DFT results

When PbGe2Se3 in P-3m1 (+0.8% biaxial strain in the (0001) plane) is calculated with MACE-MPA-0 (machine-learned potential), the E_strain is 0.634 meV/atom and the average in-plane stress (σ_xx + σ_yy)/2 (tensile > 0) is 0.505 GPa.
When BaFeC2O6 in R-3c is calculated with DFT-r2SCAN, the net spin moment is 0.40 μB per atom.
When an ultrathin sheet of CuNi2I6 is calculated with DFT-HSE06 (remark: doubtful: the k-mesh, or the interpolation on it, may be too coarse), the net spin moment is 0.41 μB per atom.
When In3P2Sb in C2221 is calculated with DFT-PBEsol, the atomic volume is 28.2 Å³ per atom.
When MnCrGa2 in Fm-3m is calculated with DFT-PBE, the density of states within about 0.2 eV of the Fermi energy is 0.630 states/eV per atom, the mean Fermi speed is 3.284 10⁵ m/s, the spin polarisation in the vicinity of the Fermi level is -57.42 % and the highest spin magnetic moment among all atomic sites is 2.159 μ_B.
We ran SevenNet-l3i5 (machine-learned potential) on CdPbO3 in R32 and found that its formation enthalpy is -0.95 eV atom⁻¹.
When HfZrSiGeO8 in I-4m2 is calculated with PBE+rVV10L, the CBM effective mass is 1.47 m_0.
We ran revPBE on SrAl2HfO6 in P4/mmm and found that its calculated lowest direct band-gap energy E_dir is 2.760 eV.
We ran r²SCAN+rVV10 on Ti2CS2 in I4/mmm ([110]–[001] shear strain: +3.38%) and found that its ⟨d_NN⟩ is 2.229 Å, its d_min(S–first shell) is 2.534 Å and its longest S bond length in the first coordination shell is 2.544 Å.
We ran DFT-r2SCAN on hexagonal close-packed Pt and found that its density of states within about 0.2 eV of the Fermi energy is 1.705 states/eV per atom and its mean Fermi speed is 4.114 10⁵ m/s.
When PbZn2PSb in P4mm (at 2 GPa) is calculated with MACE-MPA-0 (machine-learned potential), the atomic volume is 24.8 Å³ per atom.
We ran DFT-PBE on Pt3S2Se4 in Cm (under uniaxial strain of +1% in the [001] direction) and found that its density of states within about 0.2 eV of the Fermi energy is 0.171 states/eV per atom.
We ran DFT-PBEsol on an ultrathin sheet of Al2SeS and found that its calculated lowest direct band-gap energy E_dir is 2.620 eV.
We ran DFT-PBE on Ga5AlAs6 in Cm (+1.5% biaxial strain in the (001) plane) and found that its atomic volume is 24.5 Å³ per atom.
We ran HSE06@PBE on Mg4SeTe3 in Pm and found that its calculated band gap is 2.87 eV.
When ZrO2 (P21/c) is measured, the volume is 11.70 Å³/atom (diffraction). We ran SevenNet-l3i5 (machine-learned potential) on baddeleyite (ZrO2) and found that its atomic volume is 12.2 Å³ per atom.
We ran rSCAN on RhCo in P-6m2 (-2.4% isotropic strain within the (10-10) plane) and found that its density of states within about 0.2 eV of the Fermi energy is 0.762 states/eV per atom, its mean Fermi speed is 4.620 10⁵ m/s, its spin polarisation in the vicinity of the Fermi level is -43.73 % and its highest spin magnetic moment among all atomic sites is 2.060 μ_B.
When δ-TiN (under uniaxial strain of +0.5% in the [110] direction) is calculated with GFN1-xTB (tight binding) (remark: without LO-TO splitting), the ω_max(Γ) is 293 cm⁻¹.
When gamma′-Pt3Al (under uniaxial strain of +1.5% in the [110] direction) is calculated with EAM (force field), the atomic volume is 15.1 Å³ per atom.
When B2AsSb in R3m (under uniaxial strain of -2% in the [0001] direction) is calculated with DFT-PBE, the E_strain is 5.479 meV/atom and the σ (uniaxial, tension positive) is -5.438 GPa.
When Li2TaNbO6 in R3 (-1.5% isotropic strain within the (11-20) plane) is calculated with HSE06@PBE, the calculated lowest direct band-gap energy E_dir is 5.535 eV.
We ran r²SCAN+D3(BJ) on ZrTiCl8 in P2 (+0.5% biaxial strain in the (001) plane) (remark: doubtful) and found that its CBM effective mass is 5.75 m_0.
When ZrC12 in Fm-3m is calculated with PET-OMat-S (machine-learned potential), the atomic volume is 7.3 Å³ per atom.
Experimentally, ScSe (Fm-3m) has a volume of 20.09 Å³/atom (diffraction). We ran MACE-MPA-0 (machine-learned potential) on rock-salt ScSe in Fm-3m and found that its atomic volume is 20.3 Å³ per atom.